MAX-phase Nb2GaC, +2.4% (10-10) biaxial strain
functional: DFT-LDA
average DOS within approximately ±0.2 eV of the Fermi level: 0.442 states/eV per atom
E(ε) − E(0): 17.89 meV/atom
mean in-plane stress σ_∥ (positive = tensile): 8.462 GPa

SrCa2CuN (No. 123)
functional: DFT-LDA
remark: doubtful: it includes the strain energy of another functional's geometry
E_f: -0.46 eV per atom

TiO2-II (No. 60), -1.5% (001) biaxial strain
functional: hybrid DFT (HSE06)
calculated band gap: 4.16 eV
experimental value: TiO2 (Pbcn): optical gap = 3.18 eV (nanostructure, roughly, taken as an indirect gap, at an unstated temperature, by EELS and diffuse reflectance, on a nanocrystalline powder)

Cu2O3 (No. 43)
functional: DFT (r2SCAN)
remark: without LO-TO splitting
highest Γ-point phonon frequency: 644 cm^-1